DFT results

When ordered Mg$_{0.2}$Cd$_{0.8}$Se$_{0.4}$Te$_{0.6}$ (#160) is calculated with DFT-PBEsol, the harmonic mean of the directional hole effective masses is 0.192 m_e.

We ran r²SCAN+D3(BJ) on C$_{12}$H$_{14}$N$_4$O$_6$Zn (#2) and found that its length of lattice vector a is 5.042 Å, its lattice constant b is 6.323 Å, its c lattice constant is 12.14 Å, its crystallographic density D$_x$ is 1.810 g/cm^3 and its mean distance to the closest neighbouring atom is 1.177 Å. Measurements on it find b = 6.469, c = 12.343 Å (single crystal, 273 K, single-crystal X-ray diffraction, on the paper's own axes).

We ran revPBE0 on ordered Mg$_{0.2}$Hg$_{0.4}$Zn$_{0.4}$Se (#20) and found that its calculated electronic band gap is 1.82 eV.

When Ni2AgCu6Sn3 (Imm2) (at 20 GPa) is calculated with DFT (r2SCAN), the volume is 12.7 Å³/atom.